1. Nb2Mo5 (space group C2/m, monoclinic): GGA-PBEsol lowest zone-centre optic mode frequency (negative when imaginary) 133.5 1/cm
2. CuAu6In2 (space group C2/m, monoclinic): GGA-PBEsol average volume per atom 17.4 A^3/atom
3. Ta4Co7Ag (space group R-3m): MACE-MPA-0 (machine-learned potential) (remark: without LO-TO splitting) maximum zone-center phonon frequency (no LO-TO splitting) 334 1/cm
4. C7H9NO6S (space group P-1, triclinic): SevenNet-l3i5+D3(BJ) (machine-learned potential) average volume per atom 9.1 A^3/atom [lab value: volume 9.66 Å³/atom (293 K, diffraction)]
5. C4H7BrClNS2 (space group Cc, monoclinic), under 2 GPa pressure: rVV10 average volume per atom 11.7 A^3/atom
6. RbMnSb (space group P4/nmm): vdW-DF2 net magnetization 0.00 μ_B/atom
7. WRu8 (space group I4/mmm), +3% shear strain between [001] and [110]: r²SCAN D(E) averaged from about 0.2 eV below to about 0.2 eV above E_F 1.050 states/eV per atom, strain-induced change in total energy 9.078 meV per atom, shear stress σ_s 7.045 GPa
8. MnPt3Ni12 (space group P4/mmm, tetragonal): DFT-LDA net magnetization 0.72 μ_B/atom
9. PbZrO3 (space group R-3c): revTPSS average volume per atom 14.1 A^3/atom [lab value: PbZrO3 (Pbam): volume 14.27 Å³/atom (100 K, diffraction)]
10. HfN (space group P63/mmc), started as P63/mmc: SOGGA11 (remark: doubtful) average Fermi velocity 5.057 10⁵ m/s
11. Fe4STe3 (space group P4mm), +1.5% biaxial strain in the (001) plane: rev-vdW-DF2 average volume per atom 20.5 A^3/atom
12. Mo2AuSe4 (space group Fd-3m, cubic), keeping the Cr2AuSe4 lattice: r²SCAN average nearest-neighbor distance 2.499 Å, mean bond length between the Mo site and its 6 nearest neighbours 2.562 Å